Calculated properties

| Crystal | Symmetry | System | Functional | Remark | Result | observed |
|---|---|---|---|---|---|---|
| C4H5N3O2 | P1 | at a pressure of 6 GPa | r2SCAN+D3(BJ) | - | unit cell dimension a 3.396 angstrom; lattice constant b 5.328 angstrom; unit cell dimension c 6.040 angstrom; crystallographic density Dx 1.990 g/cm3; avg. NN distance rNN 1.167 angstrom; minimum first-shell distance around H 1.074 angstrom | C4H5N3O2 (P1): a = 3.898, b = 5.723, c = 6.267 Å (single crystal, 104.8 K, single-crystal X-ray diffraction, on the paper's own axes) |
| Ti5WRu4 intermetallic | P4/mmm | - | r2SCAN | - | DOS near EF (about ±0.2 eV) 0.406 states/eV per atom | - |
| C8H10P2 | P21/c | - | rVV10 | doubtful: two programs disagree under rVV10 | atomic volume 10.8 Å³/atom | - |
| MgSn2Zn3O6 | P4mm | - | r2SCAN+rVV10 | - | crystallographic density Dx 5.090 g/cm3; avg. NN distance rNN 2.037 angstrom; unit cell dimension a 3.894 angstrom; unit cell dimension c 11.91 angstrom; mean bond length between the Mg site and its 4 nearest neighbours 1.962 angstrom | - |
| Cd5HgS3TeSe2 | Cm | -0.8% biaxial strain in the (001) plane | HSE06 | - | maximum first-shell bond length around mercury 2.650 angstrom; strain perpendicular to the (001) plane 0.918 % | - |
| cesium lithium yttrium iodide (Cs2LiYI6) | Fm-3m | under uniaxial strain of +1% in the [110] direction | HSE06 | - | atomic volume 43.7 Å³/atom | - |
| Ga4CO4 | Cmc21 | on the lattice of Al4CO4 | HSE06@PBE | - | computed minimum vertical band gap 4.618 eV | - |
| SnSi5C6 | R3 | -3% uniaxial strain along [0001], other dimensions held | r2SCAN+rVV10 | - | mh* (harmonic average over directions) 0.709 m_e | - |
| Al3GaBP5 | Cm | - | HSE06 | - | computed band gap 1.74 eV | - |
| Y2S2Te | Immm | - | rev-vdW-DF2 | - | atomic volume 29.7 Å³/atom | - |
| lead scandium bismuth oxide (Pb2ScBiO6) | R-3 | +1.5% [0001] uniaxial strain, lateral dimensions fixed | r2SCAN | - | me* 0.56 m_e | - |
| ordered GaP0.2As0.6Sb0.2 | Imm2 | - | optB86b-vdW | doubtful: the gap is so narrow that the bands may be inverted | me* 0.02 m_e | - |
| BeSrCaFeO6 | F-43m | - | PBEsol | - | total magnetic moment per atom 0.40 μ_B/atom | - |
| arsenic pentachloride | P63/mmc | - | MACE-MPA-0+D3(BJ) (machine-learned potential) | without LO-TO splitting | highest optical phonon frequency at Γ 363 1/cm | - |
| HfIrCu intermetallic | Cmcm | - | rev-vdW-DF2 | - | formation energy -0.64 eV/atom | - |
| zirconium tantalum nitride (Zr3Ta5N6) | C2/m | keeping the Ta5Nb3N6 lattice | BEEF-vdW | - | DOS near EF (about ±0.4 eV) 0.427 states/eV per atom | - |